Computed values

Calculations on matlockite-type lanthanum oxide chloride (+3% equibiaxial strain in (001)) with DFT-PBE yield a volume of 20.3 Å³ per atom. Measurements on unstrained LaOCl (P4/nmm) find a volume of 19.47 Å³/atom (293 K, diffraction).
With MACE-MPA-0+D3(BJ) (machine-learned potential), we obtain for Ga3Al3As5Sb (Cm) (+2% equibiaxial strain in (001)) a volume of 24.3 Å³ per atom.
With MACE-MPA-0 (machine-learned potential), we obtain for SrCaSn2O6 (I-42m) a volume of 13.3 Å³ per atom.
Calculations on In2AlAs3 (Cm) (ordered Imm2 structure) with MACE-MPA-0 (machine-learned potential) yield a volume of 27.4 Å³ per atom.
Calculations on BeLa3PS4 (P-43m) (-2% equibiaxial strain in (001)) with PET-OMAD-S (machine-learned potential) yield a volume of 24.4 Å³ per atom.
Calculations on MnZn3 (Pm-3m) with DFT (LDA) (remark: not the ground state; doubtful) yield a volume of 12.2 Å³ per atom. Measurements on it find a volume of 14.38 Å³/atom (diffraction).
Calculations on TaNbP2 (Imm2) (Imm2 chemical order, 33% hetero-pairs) with DFT-PBEsol yield a volume of 15.5 Å³ per atom.
Calculations on GeSi3O8 (C2/m) (+1% equibiaxial strain in (100)) with CHGNet 0.3.0 (machine-learned potential) yield a volume of 8.5 Å³ per atom.
Calculations on Li5HfP3 (C2/c) (-1.6% equibiaxial strain in (001)) with CHGNet 0.3.0+D3(BJ) (machine-learned potential) yield a volume of 16.4 Å³ per atom.
Calculations on In3Ga2AsSb4 (R3m) (-0.8% biaxial strain in the (0001) plane) with MACE-MPA-0 (machine-learned potential) yield a volume of 32.1 Å³ per atom.
With MACE-MPA-0 (machine-learned potential), we obtain for ScAlO3 (scandium orthoaluminate) (Cc) a volume of 14.9 Å³ per atom. Experiment gives ScAlO3 (Pnma) a volume of 9.30 Å³/atom (283 K, diffraction).
Calculations on SnWO5 (C2) with PET-OMat-S+D3(BJ) (machine-learned potential) yield a volume of 12.1 Å³ per atom.
Calculations on ZrTa3Nb4N8 (P3m1) (-0.75% equibiaxial strain in (0001)) with DFT-PBE yield a volume of 10.8 Å³ per atom.
With DFT-PBEsol, we obtain for CdHg4Se5 (I-4m2) a volume of 28.9 Å³ per atom.
Calculations on Hf2ZrTiN4 (Cm) (+0.8% equibiaxial strain in (001)) with PET-OMat-S (machine-learned potential) yield a volume of 11.5 Å³ per atom.
Calculations on normal spinel magnesium orthostannate with vdW-DF-C09 yield a volume of 11.6 Å³ per atom.